Sn2Pb2S2TeSe in Pm, -1.2% uniaxial strain along [100] by rVV10 => lowest optical phonon at the zone centre (negative if imaginary) 20.97 cm⁻¹
cubic CuSc5S8 in F-43m by PET-OMAD-S+D3(BJ) (machine-learned potential) => elastic constant C11 103.8 GPa, elastic constant C12 79.16 GPa, elastic constant C44 -2.36 GPa
monoclinic Gd2Si2O7 in C2/m, -0.75% biaxial strain in the (100) plane by MACE-MPA-0 (machine-learned potential) => volume 13.7 Å³ per atom; vs measured: unstrained Gd2Si2O7 (P-1): volume 12.29 Å³/atom (diffraction)
tetragonal PdAuSrSi2 in I-4m2 by PET-OMAD-S (machine-learned potential) => formation energy -0.68 eV per atom
KNaAg2Te2 in P-3m1 by PBEsol+D3 => calculated band gap 0.48 eV
orthorhombic ordered BeTe0.25Se0.75 in Amm2 by r2SCAN => density 4.289 g/cm³, mean distance to the nearest neighbour 2.254 Å, lattice constant a 3.757 Å, lattice constant b 8.957 Å, lattice constant c 9.216 Å, mean distance from the Te site to its 4 nearest neighbours 2.396 Å
tetragonal AuMoTi2 in P4/mmm by HSE06 => formation energy -0.35 eV per atom
orthorhombic CdAg2GeS2Te2 in Fmm2 by PET-OMat-S (machine-learned potential) => bulk modulus 44 GPa